DFT results

[AM05] monoclinic Ba5MgTe5S (Cm): mean electron effective mass = 0.29 m_e
[r²SCAN] cubic LiNbRuGe (F-43m): lowest optical phonon at the zone centre (negative if imaginary) = 192.5 cm⁻¹
[OFR2] PdAuSb2 (P-3m1), at 2 GPa: density of states within about 0.2 eV of the Fermi level = 0.408 states/eV per atom, mean Fermi velocity = 7.657 10⁵ m/s
[HSE06] tetragonal zircon BiVO4 (I41/amd): mean electron effective mass = 1.27 m_e
[PET-OMAD-S (machine-learned potential)] Ta2Ru5 (R-3m): lowest optical phonon at the zone centre (negative if imaginary) = 29.05 cm⁻¹
[PET-OMAD-S (machine-learned potential)] tetragonal PtCuAsO (P4/nmm) (remark: without LO-TO splitting): highest zone-center phonon frequency = 508 cm-1
[PBEsol] monoclinic IrGe (P21/c): computed band gap = 0.0 eV; vs lab value: IrGe (Pnma): band gap 0 eV (a metal, no gap)
[r²SCAN] tetragonal Sr2PtCoSi2 (P-4m2), under biaxial strain of +1.6% in the (001) plane: lattice constant a = 4.012 Å, lattice constant c = 8.979 Å, density = 5.576 g/cm³, mean distance to the nearest neighbour = 2.646 Å, shortest distance from Sr to its first shell of neighbours = 3.193 Å, longest distance from Sr to its first shell of neighbours = 3.389 Å
[r²SCAN] rhombohedral SrLi6F8 (R-3): computed smallest direct gap = 8.514 eV
[LDA] orthorhombic HfZr3Co4 (Pmmm): density of states within about 0.2 eV of the Fermi level = 1.109 states/eV per atom, largest spin moment on one atom = 0.000 μB
[PBEsol+SOC] monoclinic Ni3SbI3 (Pm): density of states within about 0.2 eV of the Fermi level = 0.964 states/eV per atom
[HISS] monoclinic CaCdAs (C2/m): mean electron effective mass = 0.30 m_e